Computed values

NaBBr4 (Cmcm) by PBE+D3(BJ) -> volume per atom 28.3 Å³ per atom
beta-silicon nitride, initial structure: P63 by PBE+D3 -> volume per atom 10.5 Å³ per atom; vs experimental value: volume 10.39 Å³/atom (150 K, diffraction)
anhydrite II (calcium sulfate), -1.6% strain applied along the [100] axis by DFT-r2SCAN -> volume per atom 12.5 Å³ per atom; vs experimental value: unstrained CaSO4 (Cmcm): volume 12.72 Å³/atom (diffraction)
LuInGa2O6 (P-3m1) by DFT-PBEsol -> volume per atom 11.6 Å³ per atom
In2SbP (P-4m2) by DFT-PBE -> volume per atom 31.2 Å³ per atom
NaFeSn2O6 (C2/c), ferromagnetic (001) sheets with alternating magnetization by DFT-PBEsol -> volume per atom 13.9 Å³ per atom
magnesium arsenide (Mg3As2) (Pn-3m) by DFT-PBE -> volume per atom 24.1 Å³ per atom; vs experimental value: volume 22.70 Å³/atom (diffraction)
BaCa2PbO (P4/mmm) by DFT-PBEsol -> volume per atom 25.9 Å³ per atom
LaTaO4 (Cmc21) by DFT-PBE -> volume per atom 14.1 Å³ per atom; vs experimental value: volume 13.70 Å³/atom (diffraction)
PtVGeSi (Pm) by DFT-PBE -> volume per atom 15.4 Å³ per atom
GaBSb2 (R3m) by DFT-PBEsol -> volume per atom 22.9 Å³ per atom
La2MoN2O2 (P-6m2), at p = 20 GPa by SevenNet-l3i5 (machine-learned potential) -> volume per atom 14.1 Å³ per atom
Zr2HfO6 (P-3m1), at 5 GPa by DFT-PBE -> volume per atom 10.9 Å³ per atom
SbB5P6 (P-62m), at p = 2 GPa by PBE+D3(BJ) -> volume per atom 15.6 Å³ per atom
Fe3PtPd4 (P4/mmm) by DFT-PBEsol -> volume per atom 13.7 Å³ per atom
SnZnO2 (P4mm) by PBE+D3(BJ) -> volume per atom 16.8 Å³ per atom
CoFe (Cmm2), biaxial ε∥ = +3%, (010) plane by DFT-PBEsol -> volume per atom 11.3 Å³ per atom; vs experimental value: unstrained CoFe (Pm-3m): volume 11.66 Å³/atom (diffraction)
zincblende zinc sulphide (F-43m), -1% strain applied along the [111] axis by Stillinger-Weber (force field) -> volume per atom 19.7 Å³ per atom; vs experimental value: unstrained ZnS (F-43m): volume 19.78 Å³/atom (diffraction)
WReS2Se2 (P3m1) by vdW-DF-C09 -> volume per atom 18.6 Å³ per atom
Ba2YPaO6 (Fm-3m), at p = 2.5 GPa by DFT-r2SCAN -> volume per atom 16.7 Å³ per atom
GaAlAs2 (Pmc21) by DFT-PBE -> volume per atom 23.8 Å³ per atom
VMoN2 (P-6m2) by PET-OMAD-S (machine-learned potential) -> volume per atom 9.1 Å³ per atom
Sn2Si2CGe3 (R3m), at p = 1 GPa by PET-OMat-S (machine-learned potential) -> volume per atom 22.2 Å³ per atom
SbTiO3 (R3m) by MACE-MPA-0 (machine-learned potential) -> volume per atom 13.9 Å³ per atom